First-principles data

crystal & space group & system & functional & result & expt. \\
\hline
CaPtAs & I41md & - & PBEsol, Reuss's bound at 300 K & bulk modulus in the Reuss approximation at 300 K calculated with the PBEsol functional 86 GPa & - \\
K₂LuF₅ & Cmcm & - & r2SCAN+rVV10 & formation energy per atom -3.75 eV atom⁻¹ & - \\
Cd5Se4I2 & P-4m2 & - & r2SCAN, averaged at 300 K & direction-averaged hole mass 1.30 m0 & - \\
LaAuSb₂ & P4/nmm & wavelength: 633, thickness: 10 & GGA-PBEsol & C* 3; flat-surface absorptance averaged over the solar spectrum 42 %; visible light transmittance of a 10 nm thick film 18 %; bandwidth of hyperbolic dispersion 0.11 eV & - \\
thallium tantalum selenide & I4̄3m & - & r2SCAN+rVV10 & crystallographic density D_x 7.55 g/cm3; energy relative to the most stable decomposition products -40 meV/atom; cohesive energy per atom 3.95 eV atom⁻¹ & - \\
Pb6B10O21 & P-1 & - & r2SCAN meta-GGA & conduction-band density of states effective mass 2.32 m0; minimum directional electron effective mass 0.80 m0; electron effective mass in the heaviest direction 27.73 m0; vertical energy gap from the conduction band edge to the next band up 0.70 eV; hole DOS mass 2.11 m0; minimum eigenvalue of the hole effective-mass tensor 0.69 m0 & - \\
LiMg₂Ni₂Sb₂ & I4̄2d & - & r2SCAN meta-GGA & net magnetization 0.00 μB/atom & - \\
Nb₂GeB₂ & P6̄m2 & - & anisotropic Eliashberg theory in PBEsol & T_c (aniso. Eliashberg) 0.3 K & - \\
Bi2GeO5 & Cmc21 & - & r2SCAN, averaged at 300 K & direction-averaged hole mass 2.04 m0 & - \\
Zr3C2 & C2/c & - & r2SCAN meta-GGA & crystallographic density D_x 6.28 g/cm3; energy relative to the most stable decomposition products -14 meV/atom; cohesive energy per atom 7.34 eV atom⁻¹; DOS at E_F 0.37 per eV per atom & - \\
La4As3Te & Pm-3m & - & r2SCAN meta-GGA & crystallographic density D_x 6.11 g/cm3; energy relative to the most stable decomposition products 48 meV/atom; cohesive energy per atom 5.16 eV atom⁻¹; DOS at E_F 0.25 per eV per atom & - \\
Ba₃CaMoO₇ & P2/m & - & HSE06 hybrid DFT & calculated direct band gap 2.98 eV & - \\
Tc & P-3m1 & - & DFT-LDA & mean atomic volume 13.8 Å3/atom & Tc (P63/mmc): volume 14.30 Å³/atom (diffraction) \\
Sr₂CoSbO₆ & P1̄ & - & r2SCAN+U & net magnetization 0.00 μB/atom & - \\
W3MoTe8 & P-6m2 & - & r2SCAN+D4 & crystallographic density D_x 8.91 g/cm3; energy relative to the most stable decomposition products 23 meV/atom & - \\
In2NbMoS4 & P-6m2 & wavelength: 633, thickness: 10 & r2SCAN, for the best-conducting or the mean polarisation & first plasmon energy E_p (best-conducting or mean polarisation) 1.85 eV & - \\